compound	symmetry	system	method	remark	result	lab value
Cu2AlGaO4	P-3m1	-	SevenNet-l3i5 (machine-learned potential)	without LO-TO splitting	ω_max(Γ) 760 cm^-1	-
rock-salt ZnO	Fm-3m	-	revPBE	-	cell volume per atom 10.4 A^3/atom	ZnO (P63mc): volume = 11.90 Å³/atom (293 K, diffraction)
PtHf4C4Sn	P3m1	-	r²SCAN	-	cell volume per atom 17.4 A^3/atom	-
SnGe	Imm2	-	GFN1-xTB (tight binding)	-	cell volume per atom 28.3 A^3/atom	-
BaSrZr2O6	P4/mmm	-	PBE0@PBE	-	theoretical band gap 5.84 eV	-
PtTa4C4Sn	P3m1	at 1.5 GPa	PET-MAD-S 1.6 (machine-learned potential)	-	cell volume per atom 15.7 A^3/atom	-
ZrSi2	Fddd	biaxial ε_∥ = -3%, (001) plane	PET-OMAD-S (machine-learned potential)	-	strain energy 24.88 meV per atom; average in-plane stress (σ_xx + σ_yy)/2 (tensile > 0) -8.798 GPa	-
PbSnO3	P4mm	-	GW (G₀W₀@PBE)	-	theoretical band gap 2.58 eV	PbSnO3 (Fd-3m): band gap = 2.8 eV (powder, UV-vis diffuse reflectance)
Na3BN2	P21/c	biaxial ε_∥ = -0.8%, (100) plane	rev-vdW-DF2	-	theoretical band gap 1.72 eV	-
δ-AuSn	P63/mmc	-1% uniaxial strain along [11-20]	r²SCAN	-	lowest q = 0 optical phonon frequency ν_opt (minus sign if imaginary) 48.99 cm^-1	-
Sn4S5Se3	-	two-dimensional structure, biaxially strained in plane by +1.2%	HSE06@PBE	-	theoretical band gap 1.73 eV	-
ZrSiO4	Cmmm	at 3 GPa	PBEsol	-	cell volume per atom 10.1 A^3/atom	ZrSiO4 (I41/amd) at ambient pressure: volume = 10.94 Å³/atom (diffraction)